In experiments on AgBiSe2 (P-3m1), the band gap is 0.6 eV (at an unstated temperature). When rhombohedral AgBiSe2 in R-3m is calculated with r2SCAN + SOC, the r2SCAN band gap with spin-orbit coupling is 0.23 eV.